Computed values

Measurements on HgSO4 (Pmn21) find a band gap of 4.13 eV (298 K, UV-Vis-NIR transmittance). At the r2SCAN meta-GGA level, HgSO$_{4}$ (mercuric sulfate) (Pmn2$_{1}$, No. 31) shows a calculated band gap of 1.99 eV.
According to r2SCAN meta-GGA, Sr2(CN2)Cl2 (C2/m) has a crystal density of 3.20 g/cc, a formation energy ΔE$_{cp}$ relative to the most competing phases of -38 meV per atom and a cohesive energy (E$_{coh}$) of 5.16 eV atom⁻¹.
According to r2SCAN meta-GGA, Li2Ca4O5 (P-3m1) (remark: no self-trapped carrier was found) has an energy gain on self-trapping of an excess electron of 0.00 eV.
At the effective-mass theory with HSE06 parameters and dopant level level, silicon doped with 5×10¹⁶ cm⁻³ gallium and strained by +0.27% shows a dopant ionisation energy of 47.0 meV and an rms radius r$_{rms}$ of 2.38 nm.